Simulation summary

Within GGA-PBEsol, AuO6ScTi2 [Pmm2, #25] is found to have a density of 6.074 g/cm³, a mean distance to the nearest neighbour of 1.916 Å, a lattice constant a of 3.877 Å, a lattice constant b of 8.095 Å, a lattice constant c of 3.777 Å and a mean distance from the Ti site to its 6 nearest neighbours of 1.986 Å.
GeSi6Sn [P1, #1] (P1 order with 56% unlike pairs) was studied in GGA-PBE, where its density equals 3.320 g/cm³, its mean distance to the nearest neighbour equals 2.401 Å, its lattice constant a equals 7.986 Å, its lattice constant b equals 8.925 Å and its lattice constant c equals 8.930 Å.
Within GGA-PBE, NbRb2S6Ta [Fm-3m, #225] is found to have a density of 4.516 g/cm³, a mean distance to the nearest neighbour of 2.646 Å, a lattice constant a of 9.786 Å and a mean distance from the Rb site to its 12 nearest neighbours of 3.460 Å.
Ba2O6SnTi [Fm-3m, #225] (at 3 GPa) was studied in GGA-PBEsol, where its density equals 6.791 g/cm³, its mean distance to the nearest neighbour equals 2.153 Å and its mean distance from the Ba site to its 12 nearest neighbours equals 2.853 Å.
hcp Ni [P6_3/mmc, #194] (spins alternating (11-20) planes) was studied in GGA-PBE, where its density equals 8.971 g/cm³ and its mean distance to the nearest neighbour equals 2.476 Å. Experimentally, Ni (fc cubic, Fm-3m) has a density of 8.91 g/cm³ (293 K).
Within GGA-PBE, Ag2AlBiCo2 [P3m1, #156] is found to have a density of 8.508 g/cm³, a mean distance to the nearest neighbour of 2.539 Å, a lattice constant a of 4.058 Å, a lattice constant c of 7.796 Å and a mean distance from the Bi site to its 4 nearest neighbours of 2.838 Å.
Within r²SCAN, Sc2AlGa3N6 [P2/m] is found to have a density of 5.685 g/cm³, a mean distance to the nearest neighbour of 2.123 Å, a lattice constant a of 5.247 Å, a lattice constant b of 3.056 Å, a lattice constant c of 7.470 Å and a β of the conventional cell of 90.22 °.
Within GGA-PBEsol, BaSr2Nb3O9 [P4/mmm] is found to have a density of 6.191 g/cm³, a mean distance to the nearest neighbour of 2.178 Å, a lattice constant a of 4.030 Å, a lattice constant c of 12.14 Å and a mean distance from the Nb site to its 6 nearest neighbours of 2.018 Å.
hcp Mg was studied in GGA-PBEsol, where its density equals 1.794 g/cm³, its mean distance to the nearest neighbour equals 3.149 Å, its lattice constant a equals 3.189 Å, its lattice constant c equals 5.108 Å and its mean distance from the Mg site to its 12 nearest neighbours equals 3.169 Å. When it is measured, the density is 1746 kg/m³ (293 K) and a = 3.209, c = 5.211 Å (hcp, 298 K).
Within GGA-PBE, YTaO4 [Pbcn] is found to have a density of 7.085 g/cm³, a mean distance to the nearest neighbour of 2.000 Å, a lattice constant a of 4.628 Å, a lattice constant b of 12.96 Å, a lattice constant c of 5.218 Å and a mean distance from the Y site to its 6 nearest neighbours of 2.265 Å. In experiments on YTaO4 (phase not stated), the density is 7.5 g/cm³ (Nb-activated phosphor).
Within GGA-PBE, Ga2La2LiZn [P-6m2, #187] is found to have a density of 5.612 g/cm³, a mean distance to the nearest neighbour of 2.870 Å, a lattice constant a of 4.594 Å, a lattice constant c of 7.928 Å and a mean distance from the Ga site to its 3 nearest neighbours of 2.652 Å.
Within GGA-PBEsol, AlAsBiP [P3m1, #156] is found to have a density of 5.226 g/cm³, a mean distance to the nearest neighbour of 2.510 Å, a lattice constant a of 3.941 Å, a lattice constant c of 8.076 Å and a mean distance from the Bi site to its 4 nearest neighbours of 2.901 Å.
NNaO3 [R3m, #160] was studied in r²SCAN, where its density equals 2.400 g/cm³, its mean distance to the nearest neighbour equals 1.499 Å, its lattice constant a equals 5.028 Å, its lattice constant c equals 8.059 Å and its mean distance from the Na site to its 9 nearest neighbours equals 2.595 Å. In the lab, NNaO3 (R-3c) shows a density of 2.257 g/cm³ (trigonal).
B19 PtTi was studied in GGA-PBE, where its density equals 12.88 g/cm³, its mean distance to the nearest neighbour equals 2.755 Å, its lattice constant a equals 4.628 Å, its lattice constant b equals 2.776 Å, its lattice constant c equals 4.878 Å and its mean distance from the Pt site to its 12 nearest neighbours equals 2.809 Å. In experiments on it, a = 4.59 Å (powder, X-ray diffraction, on the paper's own axes).
Within GGA-PBEsol, Li2NPZn2 [R3m, #160] is found to have a density of 4.235 g/cm³, a mean distance to the nearest neighbour of 2.173 Å, a lattice constant a of 3.772 Å, a lattice constant c of 18.10 Å and a mean distance from the Zn site to its first shell of neighbours of 2.411 Å.
PtSiZr [Pnma, #62] was studied in GGA-PBE, where its density equals 10.52 g/cm³, its mean distance to the nearest neighbour equals 2.589 Å, its lattice constant a equals 6.646 Å, its lattice constant b equals 3.928 Å, its lattice constant c equals 7.607 Å and its mean distance from the Zr site to its 15 nearest neighbours equals 3.070 Å. When PtSiZr (Pnma) is measured, a = 6.597, b = 3.902, c = 7.539 Å (quoted from experiment, on the paper's own axes).
BaO6Sr2Zn3 [C2, #5] was studied in LDA, where its density equals 5.614 g/cm³, its mean distance to the nearest neighbour equals 2.034 Å, its lattice constant a equals 9.855 Å, its lattice constant b equals 5.617 Å, its lattice constant c equals 6.464 Å and its β of the conventional cell equals 91.16 °.
Fe3Pt5 [Pm, #6] was studied in GGA-PBEsol, where its density equals 17.02 g/cm³, its mean distance to the nearest neighbour equals 2.595 Å, its lattice constant a equals 4.665 Å, its lattice constant b equals 2.715 Å, its lattice constant c equals 8.971 Å and its β of the conventional cell equals 100.9 °.
Hf2Ni [I4/mcm] was studied in r²SCAN, where its density equals 13.05 g/cm³, its mean distance to the nearest neighbour equals 2.678 Å, its lattice constant a equals 6.361 Å, its lattice constant c equals 5.229 Å and its mean distance from the Hf site to its 15 nearest neighbours equals 3.115 Å. In the lab, it shows a = 6.405, c = 5.252 Å (diffraction).
Zr3C2N [P63/mcm] was studied in GGA-PBEsol, where its density equals 6.963 g/cm³, its mean distance to the nearest neighbour equals 2.301 Å, its lattice constant a equals 5.663 Å and its lattice constant c equals 5.353 Å.
Within GGA-PBE, N3Ta2V [P-6, #174] is found to have a density of 11.61 g/cm³, a mean distance to the nearest neighbour of 2.062 Å, a lattice constant a of 5.135 Å, a lattice constant c of 2.848 Å and a mean distance from the V site to its 6 nearest neighbours of 2.103 Å.
S5SeSn2Ta [P3m1, #156] was studied in r2SCAN+D3(BJ), where its density equals 5.456 g/cm³, its mean distance to the nearest neighbour equals 2.549 Å, its lattice constant a equals 3.592 Å, its lattice constant c equals 17.91 Å and its mean distance from the Ta site to its 6 nearest neighbours equals 2.511 Å.
CuInPt [F-43m, #216] was studied in GGA-PBEsol, where its density equals 11.96 g/cm³, its mean distance to the nearest neighbour equals 2.563 Å, its lattice constant a equals 5.920 Å and its mean distance from the In site to its 4 nearest neighbours equals 2.563 Å.
LuNbO4 [Cmmm, #65] was studied in r²SCAN, where its density equals 7.156 g/cm³, its mean distance to the nearest neighbour equals 2.016 Å, its lattice constant a equals 6.844 Å, its lattice constant b equals 7.025 Å, its lattice constant c equals 3.204 Å and its mean distance from the Lu site to its 6 nearest neighbours equals 2.201 Å.
Within GGA-PBEsol, AuBiPdSn [P3m1, #156] is found to have a density of 11.73 g/cm³, a mean distance to the nearest neighbour of 2.765 Å, a lattice constant a of 4.298 Å, a lattice constant c of 5.582 Å and a mean distance from the Pd site to its 8 nearest neighbours of 2.799 Å.
Ga3N4Sc [Pm-3m, #221] (+1% biaxial strain in the (110) plane) was studied in GGA-PBEsol, where its density equals 6.347 g/cm³, its mean distance to the nearest neighbour equals 2.159 Å, its shortest distance from Sc to its first shell of neighbours equals 2.159 Å, its longest distance from Sc to its first shell of neighbours equals 2.175 Å and its strain normal to the (110) plane equals -0.502 %.
InSi [I-4m2, #119] was studied in GGA-PBE, where its density equals 5.522 g/cm³, its mean distance to the nearest neighbour equals 2.788 Å, its lattice constant a equals 5.374 Å, its lattice constant c equals 2.976 Å and its mean distance from the In site to its 6 nearest neighbours equals 2.851 Å.
Within r²SCAN, Hg3P2 [Ia-3, #206] is found to have a density of 8.931 g/cm³, a mean distance to the nearest neighbour of 2.527 Å, a lattice constant a of 12.54 Å and a mean distance from the Hg site to its 4 nearest neighbours of 2.762 Å.
Be3BiN [Pmmm, #47] was studied in GGA-PBE, where its density equals 6.318 g/cm³, its mean distance to the nearest neighbour equals 1.968 Å, its lattice constant a equals 2.920 Å, its lattice constant b equals 3.418 Å, its lattice constant c equals 6.582 Å and its mean distance from the N site to its 6 nearest neighbours equals 1.772 Å.
Within PBE+D3(BJ), epsilon-GaTe is found to have a density of 5.498 g/cm³, a mean distance to the nearest neighbour of 2.563 Å, a lattice constant a of 4.080 Å, a lattice constant c of 16.54 Å and a mean distance from the Te site to its 3 nearest neighbours of 2.680 Å. Experiment gives GaTe (monoclinic, C2/m) a density of 5.44 g/cm³.
Within rev-vdW-DF2, CGePbS [P3m1, #156] is found to have a density of 7.078 g/cm³, a mean distance to the nearest neighbour of 2.164 Å, a lattice constant a of 3.242 Å, a lattice constant c of 8.346 Å and a mean distance from the S site to its first shell of neighbours of 2.304 Å.
HfO6Ti2 [P-3m1, #164] was studied in GGA-PBEsol, where its density equals 7.133 g/cm³, its mean distance to the nearest neighbour equals 2.043 Å, its lattice constant a equals 3.465 Å, its lattice constant c equals 8.290 Å and its mean distance from the Ti site to its 8 nearest neighbours equals 2.082 Å.